tiemannite (HgSe) by rev-vdW-DF2 -> bulk modulus 46 GPa; vs expt.: bulk modulus 51.6 GPa (zinc blende, high-pressure elastic constant measurement)
NdB4 [P4/mbm] by vdW-DF2 -> volume 11.2 Å³/atom; vs expt.: volume 10.56 Å³/atom (diffraction)
Ti2AlC MAX phase [P63/mmc] by hybrid DFT (HSE06) -> elastic constant C33 304 GPa, elastic constant C44 124 GPa, elastic constant C66 138 GPa
K₂CuGa₃Se₆ [C2/c] by optB88-vdW -> computed least direct gap 1.06 eV
VOCl [Pmmn] by PBE+D3 -> formation energy -1.82 eV/atom; vs expt.: formation enthalpy -138.4 kcal/mol (298 K)
Tl₂TeI₆ [P2₁/c] by r2SCAN0 -> computed band gap 3.02 eV; vs expt.: optical gap 1.47 eV (optical)
orthorhombic Ag₈SiS₆ by hybrid DFT (HSE06) -> formation energy -0.30 eV/atom
rock-salt BaSe [Fm-3m], on the r2SCAN+rVV10 structure by LAK -> computed least direct gap 2.68 eV; vs expt.: smallest direct gap 3.66 eV (NaCl type, single crystal, 2 K, direct gap at X point)
chalcopyrite ZnSiP₂ by optB86b-vdW -> bulk modulus 88 GPa; vs expt.: bulk modulus 97.5 GPa (powder)
diaspore (AlO(OH)) by AM05 -> elastic constant C33 270 GPa, elastic constant C44 94.4 GPa, elastic constant C66 128 GPa
chalcopyrite AgAlTe₂ by r2SCAN-L -> volume 30.9 Å³/atom; vs expt.: volume 29.31 Å³/atom (diffraction)
beta-K₃AlF₆ by r2SCAN0 -> formation energy -3.51 eV/atom; vs expt.: K3AlF6 (tetragonal, I41/a): formation enthalpy -3326.3 kJ/mol (298 K)
BeBr2 [Ibam] by PET-MAD (a learned potential that was trained on r2SCAN), at its own relaxed structure and not DFT's -> volume 28.5 Å³/atom; vs expt.: volume 26.77 Å³/atom (diffraction)
AlB2-type VB₂ [P6/mmm] by vdW-DF2 -> net magnetic moment 0.00 μB/atom
perovskite YFeO₃ by r2SCAN+D4 (remark: the highest polar mode's) -> TO phonon at Γ 549 cm⁻¹
EuSe₂ [I4/mcm] by B3LYP -> volume 28.6 Å³/atom